Within LDA+U, Sc2RuAlO6 (space group I4/m) is found to have a near-Fermi-level density of states (DOS, window half-width ≈ 0.2 eV) of 0.505 states/eV per atom, a near-E_F spin polarization of -78.47 % and a highest spin magnetic moment among all atomic sites of 0.724 μ_B.
Within HSE06, FeSbO4 (space group Cmmm) (+2.4% uniaxial strain along [010]) is found to have a theoretical E_g of 3.18 eV.
ordered WSe0.5Te1.5 (space group P3m1) was studied in PBE0, where its theoretical E_g equals 1.65 eV.
TiTaSiGe (space group Pmmm) was studied in PBEsol, where its average volume per atom equals 15.4 A^3/atom.
SnWO5 (space group Pm) was studied in PET-OMat-S (machine-learned potential), where its polycrystalline shear modulus in the Voigt-Reuss-Hill approximation equals 63.38 GPa and its isotropic Young's modulus in the Voigt–Reuss–Hill (VRH) scheme equals 160.8 GPa.
Within LAK, Be3NBi (space group Pmmm) is found to have a near-Fermi-level density of states (DOS, window half-width ≈ 0.2 eV) of 0.260 states/eV per atom.
Within PBEsol, RuCo (space group R-3m) (remark: not the ground state) is found to have a formation energy of 0.20 eV per atom.
ordered Ga0.875Al0.125Sb (space group Pmm2) was studied in PET-MAD-S 1.6 (machine-learned potential) (remark: without LO-TO splitting), where its ω_max(Γ) equals 321 cm^-1.
Within r2SCAN, ordered Mg0.2Zn0.8S (space group R3m) (+3% biaxial strain in the (0001) plane) is found to have an average volume per atom of 21.0 A^3/atom.
La2TiGaO6 (space group P4/mmm) was studied in PBE, where its near-Fermi-level density of states (DOS, window half-width ≈ 0.2 eV) equals 0.335 states/eV per atom, its near-E_F spin polarization equals 46.78 % and its highest spin magnetic moment among all atomic sites equals 0.365 μ_B.
Within LDA, InAlAsBi (space group P3m1) is found to have a single-crystal elastic constant C33 of 102.0 GPa, a single-crystal elastic constant C44 of 18.61 GPa, a ν_H of 0.317, a v_L (polycrystal) of 3.572 km/s, a shear sound speed (polycrystalline) of 1.849 km/s and a Debye temperature (elastic) of 200.6 K.
In experiments on CsCl (Pm-3m), the highest zone-centre phonon is 101 cm⁻¹ (film, far-infrared transmission). Within PBE+D3(BJ), rock-salt CsCl (space group Fm-3m) (remark: without LO-TO splitting) is found to have an ω_max(Γ) of 99 cm^-1.
AgMg2InSe4 (space group Cm) was studied in PBE, where its formation energy equals -0.82 eV per atom.
Within revPBE, a sheet of CuGaSeTe (remark: doubtful) is found to have an E_vac − E_F of 4.69 eV.
Mg3Zn4O7 (space group Cm) (Cm order with 52% unlike pairs) was studied in PBEsol, where its average volume per atom equals 11.9 A^3/atom.
Within r2SCAN, ordered Mg0.5Zn0.5O (space group R-3m) (-2.25% uniaxial strain along [0001], other dimensions held) is found to have a lowest optical-branch frequency at the BZ center (negative for an imaginary mode) of 182.7 cm^-1 and an ε_∞ (isotropic average) of 3.679.
Within PBEsol, HfZrSi2 (space group P21/c) (-3% uniaxial strain along [001]) is found to have a theoretical E_g of 0.00 eV.
Within PBE, ordered HgTe0.75Se0.25 (space group P-43m) is found to have a calculated density of 7.429 g cm⁻³, an average nearest-neighbor distance ⟨d_NN⟩ of 2.800 angstrom, an a-axis lattice constant of 6.562 angstrom and an avg. NN distance at the Hg site (4 neighbors) of 2.842 angstrom.
ordered AlP0.5As0.5 (space group P3m1) was studied in LDA (remark: without LO-TO splitting), where its ω_max(Γ) equals 457 cm^-1.
Mg2Br3I (space group P3m1) (at 1 GPa) was studied in HSE06@PBE, where its theoretical E_g equals 4.01 eV.
Within PBEsol, YScInN3 (space group Imm2) (+1.8% shear strain between [001] and [100]) is found to have a theoretical E_g of 1.12 eV.
Within HSE06@PBE, InGa3Al2N6 (space group Cm) is found to have a theoretical min. direct gap of 2.966 eV.
Within r2SCAN, MgSc2GeO6 (space group P4/mmm) is found to have a theoretical min. direct gap of 2.286 eV.
Cs2CdSeSO6 (space group R-3m) (R-3m order with 100% unlike pairs) was studied in PBEsol, where its relative energy E_rel (reference: R3m ordering) equals 2.140 meV atom⁻¹.
Experiment gives LaGaO3 (Pnma) a density of 7.208 g/cm³ (perovskite, from unit-cell volume) and a = 3.875 Å (perovskite, on the paper's own axes). orthorhombic LaGaO3 was studied in PBE, where its calculated density equals 6.949 g cm⁻³, its average nearest-neighbor distance ⟨d_NN⟩ equals 2.094 angstrom, its a-axis lattice constant equals 5.595 angstrom, its b-axis length equals 7.883 angstrom, its lattice constant c equals 5.561 angstrom and its avg. NN distance at the Ga site (6 neighbors) equals 2.018 angstrom.
As measured, ScAg4 (I4/m) at ambient pressure has a volume of 17.58 Å³/atom (diffraction). ScAg4 (space group I4/m) (at 6 GPa) was studied in PBEsol, where its average volume per atom equals 16.4 A^3/atom.
Experimentally, unstrained SrAu2 (Imma) has a volume of 24.15 Å³/atom (diffraction). SrAu2 (space group P6/mmm) (-1.5% biaxial strain in the (0001) plane) was studied in PW91, where its average volume per atom equals 25.8 A^3/atom.
Within PET-OMAD-S (machine-learned potential), ZrMoO6 (space group Pmm2) (-1% biaxial strain in the (100) plane) is found to have an average volume per atom of 15.2 A^3/atom.
ordered PtGe0.5Si0.5 (space group P2_1/m) (+3.38% shear strain between [010] and [001]) was studied in SevenNet-l3i5 (machine-learned potential), where its energy relative to the unstrained structure equals 1.581 meV atom⁻¹ and its shear stress σ_s equals 0.912 GPa.
A 2D sheet of WPt2Te6 was studied in PBEsol, where its average nearest-neighbor distance ⟨d_NN⟩ equals 2.699 angstrom, its thickness d from the bottommost to the topmost atom equals 3.278 angstrom, its a-axis lattice constant equals 6.513 angstrom and its avg. NN distance at the Te site (3 neighbors) equals 2.720 angstrom.
Pt3S2Se4 (space group Cm) (-1% uniaxial strain along [001]) was studied in PBE, where its near-Fermi-level density of states (DOS, window half-width ≈ 0.2 eV) equals 0.173 states/eV per atom.
Within PBEsol, InB2PAs2 (space group P3m1) is found to have an average volume per atom of 17.0 A^3/atom.